First-principles data

trigonal Ge6Si5C (P3m1, No. 156)
functional: PET-MAD-S 1.6 (machine-learned potential)
remark: without LO-TO splitting
top optical phonon: 652 cm⁻¹

tetragonal zirconium dioxide (ZrO2) (P42/nmc, No. 137), -2% [110] uniaxial strain
functional: GW (G0W0 from PBE)
theoretical band gap: 5.52 eV
experiment: unstrained ZrO2 (tetragonal, P42/nmc): band gap 5.8 eV

glaserite-type K3NaCr2O8, pressure: 3 GPa
functional: PET-OMAD-S (machine-learned potential)
lowest optical phonon at the zone centre (negative if imaginary): 40.23 cm⁻¹

hexagonal Zr3WN4 (P-6m2, No. 187)
functional: PBE
energy of formation: -1.24 eV per atom

tetragonal LiMg6InO8 (P4/mmm, No. 123), (110) in-plane biaxial strain of +1.5%
functional: MACE-MPA-0 (machine-learned potential)
energy relative to the unstrained cell: 4.519 meV/atom
mean in-plane stress, positive in tension: 4.668 GPa

B2 AuZn
functional: PBEsol
density of states within about 0.2 eV of the Fermi level: 0.232 states/eV per atom
mean Fermi velocity: 14.83 10⁵ m/s
melting point: 823.2 K
experiment: melting point 760 °C

hexagonal zirconium mononitride (ZrN) (P63/mmc, No. 194), (0001) in-plane biaxial strain of -1%
functional: PBE
lattice constant a: 3.162 Å
lattice constant c: 5.521 Å
density: 7.311 g/cm³
mean distance to the nearest neighbour: 2.289 Å
shortest distance from N to its first shell of neighbours: 2.289 Å
longest distance from N to its first shell of neighbours: 2.289 Å
experiment: unstrained ZrN (B1, Fm-3m): density 7.3 g/cm³ (X-ray)

hcp tin
functional: r²SCAN
volume: 27.0 Å³ per atom
experiment: Sn (I41/amd): volume 27.05 Å³/atom (diffraction)

orthorhombic nickel digermanide (NiGe2) (Cmce, No. 64), (001) in-plane biaxial strain of +1%
functional: r²SCAN
lattice constant a: 10.94 Å
lattice constant b: 5.793 Å
lattice constant c: 5.687 Å
density: 7.516 g/cm³
mean distance to the nearest neighbour: 2.491 Å
shortest distance from Ge to its first shell of neighbours: 2.491 Å
experiment: NiGe2 (Cmce): a = 10.83, b = 5.763, c = 5.762 Å (on the paper's own axes)

HfGeSiS6 (P2)
functional: SevenNet-l3i5 (machine-learned potential)
energy of formation: -0.57 eV per atom

In2AlP2Sb (I-4m2)
functional: GW (G0W0 from PBE)
theoretical band gap: 0.77 eV

silver difluoride (AgF2), 2D sheet
functional: PBE+U
density of states within about 0.4 eV of the Fermi level: 0.619 states/eV per atom

orthorhombic BaPbPI (Pmm2, No. 25)
functional: B3LYP
theoretical band gap: 1.00 eV

rhombohedral YSc2In2N5 (R3m, No. 160), (0001) in-plane biaxial strain of -1%
functional: PET-MAD-S 1.6 (machine-learned potential)
volume: 12.3 Å³ per atom

trigonal Hg6SeS2Te3 (P31m, No. 157), (10-10) in-plane biaxial strain of -1.5%
functional: PBEsol
lattice constant c: 7.129 Å
density: 7.965 g/cm³
mean distance to the nearest neighbour: 2.621 Å
shortest distance from Te to its first shell of neighbours: 2.752 Å
longest distance from Te to its first shell of neighbours: 2.805 Å
strain normal to the (10-10) plane: 1.851 %

tetragonal FeCoPt (I4mm, No. 107)
functional: PBEsol
resistivity times mean free path, ρλ (mean over directions): 7.154 10⁻¹⁶ Ω m²
resistivity times mean free path, ρλ (in the basal plane): 5.873 10⁻¹⁶ Ω m²
resistivity times mean free path, ρλ (along c): 12.69 10⁻¹⁶ Ω m²